{"compound": "HgTiN2", "space_group": "P3m1", "method": "DFT-PBE", "remark": "doubtful", "hole conductivity effective mass (directional harmonic mean) [mₑ]": 1.939}
{"compound": "Ga5N2SbAs2", "space_group": "P1", "method": "MACE-MPA-0 (machine-learned potential)", "Hill-averaged shear modulus GH [GPa]": 28.95, "E_VRH [GPa]": 74.76, "highest Γ-point phonon frequency of the simulation cell [cm⁻¹]": 361.4, "ΔE_mix vs. C2 Ga5N2As3 and C2 Ga5N2Sb3 [meV per atom]": 7.509, "polycrystalline Poisson's ratio ν (Hill average)": 0.291, "isotropic aggregate VP [km/s]": 4.180}
{"compound": "fcc Ir", "space_group": "Fm-3m", "method": "DFT (LDA)", "average DOS within approximately ±0.4 eV of the Fermi level [states/eV per atom]": 0.916, "polarization-averaged intraband plasma energy [eV]": 10.98, "direction-averaged resistivity scaling figure of merit (ρ0λ) [10⁻¹⁶ Ω m²]": 3.607, "observed": "Ir (Fm-3m): product of resistivity and mean free path = 3.8 10⁻¹⁶ Ω m² (film, 295 K, by Fuchs' model, Fuchs-Sondheimer fit of resistivity against thickness)"}
{"compound": "PbSrNb2O6", "space_group": "Cmmm", "system": "P substituting for O (2-fold site), 1 in 18", "method": "DFT-PBE", "energy of substitution [eV]": 3.89}
{"compound": "MgCd2PAs", "space_group": "P3m1", "method": "GLLB-SC", "calculated band gap [eV]": 0.92}
{"compound": "NbTa2O6", "space_group": "P-3m1", "system": "(10-10) surface, 9.4 Å film", "method": "DFT-PBE", "surface formation energy [J/m2]": 0.45}
{"compound": "(11-20) NiFe surface", "space_group": "P-6m2", "system": "6.3 Å thick film", "method": "DFT-PBE", "surface formation energy [J/m2]": 2.18}
{"compound": "(010) Sb4Se3Te3 surface", "space_group": "C2/m", "system": "8.3 Å thick film", "method": "HSE03", "ionization energy [eV]": 5.40}